Calculated properties

La5In2As [I4/mcm], Sb(As) center, 1-in-4 replacement / r2SCAN+SOC (remark: doubtful: it includes the strain energy of another functional's geometry) / substitution energy E_sub 0.00 eV
h-GaTe, Lu(Te) center, 6.25% Lu substitution / HSE06+D3(BJ) / calculated widest gap in the density of states around EF 0.292 eV / calculated occupied-unoccupied gap 0.000 eV [lab value: GaTe (P63/mmc): smallest direct gap 1.45 eV (film, optical transmission)]
Hf3InN [Cmcm], Pb(In) center, 1-in-6 replacement / r²SCAN / electronic density of states near the Fermi level (within about 0.4 eV) 0.453 states/eV per atom
SiO2 [C2], vanadium replacing silicon (site 4 of 4), 25% V substitution / r²SCAN / total magnetic moment per cell 1 Bohr magnetons / largest local magnetic moment (spin contribution) 0.792 Bohr magnetons
Sn2Pt2S3Se5 [P3m1], Ga substituting for Pt (next to 6 Se), 1 in 6 / r2SCAN+rVV10 / electronic density of states near the Fermi level (within about 0.4 eV) 0.194 states/eV per atom
LiMn3Pt4Sn4 [P-43m] / PBEsol / bulk elastic modulus 112 GPa
CuAl2-type Cr2B / LDA / calculated bandgap energy 0.00 eV [lab value: band gap 0 eV (tetragonal, metallic, no gap)]
WRu4 [I4/m] / r²SCAN / electronic density of states near the Fermi level (within about 0.4 eV) 0.959 states/eV per atom
In3Ga2P4Sb [P1], Ga(In)^0 center (site 1 of 3), 40-atom supercell, elemental reference states / PBEsol / E_form -0.25 eV
TaIrSi [Pnma], Mn substituting for Ta, 1 in 8 / r²SCAN / cell length a 6.375 Å / lattice parameter b 3.797 Å / lattice parameter c 7.255 Å / average distance from the impurity site to the 15 nearest atoms 2.943 Å / ΔV_atom/V_atom -0.246 %
La4RhO7 [C2/m] / PBEsol / electronic density of states near the Fermi level (within about 0.4 eV) 0.299 states/eV per atom
MoSi2-type Cr2Al, vanadium replacing aluminum, 1-in-9 replacement / HSE06 / electronic density of states near the Fermi level (within about 0.4 eV) 0.425 states/eV per atom